| Crystal | Space group | expt. | Theory | Average volume per atom [Å³/atom] |
|---|---|---|---|---|
| RbAgUSe3 | Cmcm, no. 63 | volume = 28.27 Å³/atom (153 K, diffraction) | r²SCAN+rVV10 | 28.4 |
| Sc3MgC | C2/m, no. 12 | - | DFT-r2SCAN | 20.1 |
| Ra3MgNb2O9 | P-3m1, no. 164 | - | DFT-r2SCAN | 14.3 |
| LaRh2SbAs | P4/nmm, no. 129 | - | DFT-r2SCAN | 20.3 |
| Ag4Al3 | C2/m, no. 12 | - | DFT-r2SCAN | 16.4 |
| ZrAu4Al3 | R-3m, no. 166 | - | DFT-r2SCAN | 17.2 |
| ScZr2Zn3 | P4/mmm | - | DFT-r2SCAN | 18.4 |
| NaMnPaSe4 | Imma, no. 74 | - | r²SCAN+rVV10 | 26.1 |